First-principles data

HfTi3Si2Ge2 [Pm, No. 6], -1.2% uniaxial strain along [100] by GGA-PBE => theoretical band gap 0.00 eV
MgZnO2 [Pmn2_1, No. 31] by r2SCAN+D4 => theoretical band gap 2.28 eV; vs experiment: MgZnO2 (alloy, P63mc): band gap 4.5 eV (film)
MgZn3O4 [Pm], at 6 GPa by WC => theoretical band gap 1.25 eV; vs experiment: MgZn3O4 (alloy, P63mc): band gap 3.83 eV (film, optical absorption)
Ta2NbN3 [R32, No. 155] by rev-vdW-DF2 => theoretical band gap 0.00 eV
cinnabar-type HgSe, +1% biaxial strain in the (0001) plane by PBE0@PBE => theoretical band gap 1.68 eV; vs experiment: unstrained HgSe (F-43m): band gap 0.0 eV (zero-gap material)
CuBiOTe [P4/nmm], +2% biaxial strain in the (100) plane by GGA-PBEsol => theoretical band gap 0.00 eV; vs experiment: unstrained CuBiOTe (P4/nmm): optical gap 0.4 eV (optical absorption)
MgZn2Te3 [P-4m2, No. 115], +2.25% shear strain between [100] and [001] by HSE06@PBE => theoretical band gap 2.35 eV
alpha-SnO [P4/nmm, No. 129], +1% biaxial strain in the (001) plane by optB88-vdW => theoretical band gap 0.79 eV; vs experiment: unstrained SnO (P4/nmm): band gap 0.7 eV
chalcopyrite CuTlSe2, -2.25% biaxial strain in the (110) plane by SCAN => theoretical band gap 0.00 eV
CaSrTi2O6 [Pmm2, No. 25], on the lattice of CaSrHf2O6 by GGA-PBE => theoretical band gap 2.11 eV
Ga2PAs [R3m, No. 160], on the lattice of In2PAs by PBE+D3 => theoretical band gap 0.00 eV; vs experiment: unstrained GaP0.5As0.5 (alloy, F-43m): band gap 2.05 eV
AuAlSSe [Pmn21] by WC => theoretical band gap 0.00 eV